formula & symmetry & method & largest atomic moment [μB] & magnetisation [T] & lead of parallel spins over the best other order [meV per magnetic atom] & experiment \\
\hline
CoAs$_{2}$O$_{6}$ & P-31m, no. 162 & r2SCAN+rVV10 & 2.62 & 0.00 & -13 & ordered moment = 2.66 μB (for Co, low-temperature neutron powder diffraction) \\